DFT results

With r2SCAN+U, we obtain for LiGe2VO6 [P21/c] a maximum integrated spin magnetization within an atomic sphere of 1.50 Bohr magnetons and an energy of the lowest competing magnetic order relative to the lowest altermagnetic order of -1.2 meV per magnetic atom. Experiment gives it an ordered moment of 1.14 μB (monoclinic pyroxene, antiferromagnetic, powder, for V, neutron scattering).
Calculations on Mn₂RhZn [No. 216] with r2SCAN yield a log-log slope of magnetic moment versus volume of 0.59 and a bulk modulus of 132 GPa.
Calculations on LuWO₄Cl [No. 2] with r2SCAN yield an elastic stiffness constant C44 of 32.8 GPa, an elastic stiffness constant C55 of 23.6 GPa, an elastic stiffness constant C66 of 44.4 GPa, an elastic stiffness constant C14 of -4.3 GPa, an elastic stiffness constant C15 of -6.7 GPa and an elastic stiffness constant C16 of 16.6 GPa.
With r2SCAN, we obtain for Y₅InSn₂ [No. 140] a shortest Y–Sn bond length of 3.08 Å and a shortest Y–In bond length of 3.38 Å.
Calculations on La8Rh3Pt2 [C2/m] with r2SCAN yield a La 5d orbital occupancy per atom of 2.0, a band center ε_5d − EF of occupied La states of -1.99 eV, a La 4f orbital occupancy per atom of 0.2, a band center ε_4f − EF of occupied La states of -2.38 eV, a Rh 4d orbital occupancy per atom of 8.3 and a band center ε_4d − EF of occupied Rh states of -2.76 eV.
With r2SCAN, we obtain for Sr₃MgPd₈ [No. 160] a Sr 4d PDOS at EF (states/eV/Sr atom) of 0.30 and a Pd 4d PDOS at EF (states/eV/Pd atom) of 0.58.
With r2SCAN, we obtain for CaCoRhSi₂ [No. 119] a formation energy per atom of -0.78 eV/atom.
Calculations on Ag₂Sc₂ZrS₆ [No. 162] with r2SCAN yield an electric field gradient (EFG) Vzz at silver nuclei of -0.45 ×10²¹ V/m², an Ag-site field-gradient asymmetry parameter of 0.00, an electric field gradient (EFG) Vzz at scandium nuclei of -0.079 ×10²¹ V/m², a Sc-site field-gradient asymmetry parameter of 0.00, an absolute value of eQV_zz/h at the scandium nucleus of 0.420 MHz and a frequency of the uppermost Sc NQR line of 0.090 MHz.
Calculations on KBaUBr6 [P-31c] with r2SCAN+U yield a ΔE to next VB (same spin) of 0.00 eV and a magnitude of the VBM offset between spin channels of 2.42 eV.
Calculations on Rh2NbGe [I4/mmm] with r2SCAN yield a shortest Rh–Ge bond length of 2.75 Å and a shortest Rh–Nb bond length of 2.75 Å.
Calculations on TlMnScS3 [Cmcm] with r2SCAN yield a ΔE to next VB (same spin) of 0.34 eV.
With r2SCAN, we obtain for CsPdP₄O₁₂ [No. 4] an avg. Bader charge (Cs) of 0.94 e, an avg. Bader charge (Pd) of 1.49 e, an avg. Bader charge (P) of 3.86 e and an avg. Bader charge (O) of -1.49 e.
With r2SCAN, we obtain for Li6RuN4 [P42/nmc] a formation energy per atom of -0.49 eV/atom.
With r2SCAN+U, we obtain for Cu₂Cr₂O₇ [No. 43] an electron effective mass of 2.80 m₀.
With r2SCAN, we obtain for TlScS₂ [No. 194] an effective mass of holes in the a–b plane of 0.81 m₀ and a hole eff. mass (c direction) of 0.18 m₀.
With r2SCAN+rVV10, we obtain for Y3In3USe8 [R-3m] a U spin moment magnitude (with SOC) of 1.85 Bohr magnetons.
Calculations on VRe₂O₉ [No. 36] with r2SCAN+U+rVV10 shifted to the HSE06 gap yield a long-wavelength limit of the optical refractive index n∞ of 2.04, an ε_inf of 4.18, an index of refraction n for 589 nm light of 2.12, a birefringence Δn at long wavelengths of 0.034, a Δn(589 nm) of 0.028 and an Abbe value of 17.
With r2SCAN, we obtain for Sc4HfAl5 [P4/mmm] a N(EF) including spin-orbit coupling of 0.59 per eV per atom and a cohesive energy with SOC of 4.46 eV/atom.
Calculations on Cu3(SeO3)2Cl2 [P-1] with r2SCAN shifted to the HSE06 gap yield a long-wavelength limit of the optical refractive index n∞ of 1.96, an ε_inf of 3.86, an index of refraction n for 589 nm light of 2.04, a birefringence Δn at long wavelengths of 0.253, a Δn(589 nm) of 0.307 and an Abbe value of 14.
Calculations on Ba3ZrSn2O9 [P-3m1] with r2SCAN yield a Sn 5p orbital occupancy per atom of 0.9, a mean energy of the filled tin 5p states measured from the valence band edge of -3.67 eV, an O 2p orbital occupancy per atom of 5.2 and a mean energy of the filled oxygen 2p states measured from the valence band edge of -1.67 eV.
With r2SCAN, we obtain for AgIn₂ [No. 141] a bare conduction-electron plasma energy Ep of 7.20 eV, a lowest principal unscreened plasma frequency of 6.08 eV, a lowest bulk plasmon energy of 11.03 eV, a localised surface plasmon Q factor (−ε1/ε2) for 633 nm light of 1.6, a solar absorptance αs (opaque) of 17 % and a T_vis of a 10 nm film of 18 %.
Calculations on C₉H₇AgN₂ [No. 4] with r2SCAN+rVV10 yield a hole eff. mass (b direction) of 5.4 m₀ and a mh* at 3° from [101] of 27 m₀.
With r2SCAN, we obtain for ScZr₂Ag₆ [No. 166] a worst-axis resistivity scaling figure of merit ρ0 × λ of 15.4 ×10⁻¹⁶ Ω m².
Calculations on Zr4NbAu3 [P4/mmm] with r2SCAN yield a hyperbolic bandwidth of 0.00 eV and a mean imaginary part of the interband dielectric function from 800 to 2500 nm of 52.